Simulation summary

[r²SCAN] BiSbSe3, free-standing 2D crystal (remark: doubtful): E_vac − E_CBM = 5.00 eV
[PET-OMAD-S (machine-learned potential)] ZnPb5S5Se (P2, #3): softest optical mode frequency at q = 0 (negative if unstable) = -27.74 1/cm
[SCAN] Ti2TaSe6 (C2/m, #12) (remark: doubtful: it includes the strain energy of another functional's geometry): ΔEf = -1.11 eV/atom
[PET-OMat-S (machine-learned potential)] SnZrHf2Se8, free-standing 2D crystal, in-plane εxx = εyy = -0.5%: E(ε) − E(0) = 0.481 meV per atom, avg. in-plane σ2D (tension > 0) = -0.371 N/m
[AM05] NiHfSi2 (Pmm2, #25): average DOS within approximately ±0.4 eV of the Fermi level = 0.411 states/eV per atom
[PET-OMat-S (machine-learned potential)] LaAgZn (P-6m2): volume per atom = 23.9 Å^3/atom
[PBE+D3(BJ)] ZrI4 (C2/c), -2.25% biaxial strain in the (001) plane: lattice parameter a = 13.19 Å, cell length b = 8.076 Å, unit-cell parameter c = 7.117 Å, D_calc = 5.247 g/cm3, nearest-neighbor distance averaged over all atoms = 2.778 Å, shortest Zr–X distance (X in the first shell) = 2.708 Å; vs experiment: unstrained ZrI4 (α, orthorhombic): density = 4.85 g/cm³
[HSE06@PBE] MoWSe2Te2 (P3m1, #156), pressurized to 1 GPa: theoretical bandgap = 0.92 eV
[PET-OMAD-S (machine-learned potential)] CoAgAl (I4mm), -0.8% uniaxial strain along [001]: E(ε) − E(0) = 0.233 meV per atom, uniaxial stress (tension positive) = -0.714 GPa
[GGA-PBE] Ga3In2Sb5 (R3m, #160), +2% isotropic strain within the (0001) plane: E(ε) − E(0) = 6.424 meV per atom, mean in-plane stress σ∥ (positive = tensile) = 1.609 GPa
[GGA-PBEsol] Cu2CoSnS4 (Fmm2), +1% uniaxial strain along [010]: volume per atom = 18.8 Å^3/atom; vs experiment: unstrained Cu2CoSnS4 (I-42m): volume = 19.63 Å³/atom (diffraction)
[WC] Bi2Te3, free-standing 2D crystal: E_vac − E_CBM = 4.48 eV
[DFT-LDA] Ga2PAs (P3m1, #156): volume per atom = 21.2 Å^3/atom
[GGA-PBEsol] ScBN2 (R3m, #160), in the InBN2 lattice: nearest-neighbor distance averaged over all atoms = 1.722 Å, mean bond length between the Sc site and its 4 nearest neighbours = 2.042 Å
[r²SCAN] Ti2SnBaO6 (Amm2, #38): D_calc = 5.765 g/cm3, nearest-neighbor distance averaged over all atoms = 1.990 Å, lattice parameter a = 7.819 Å, cell length b = 5.670 Å, unit-cell parameter c = 5.818 Å, mean bond length between the Sn site and its 5 nearest neighbours = 2.449 Å
[PW91] AlB2N2P (Cm) (remark: doubtful: it includes the strain energy of another functional's geometry): ΔEf = -0.66 eV/atom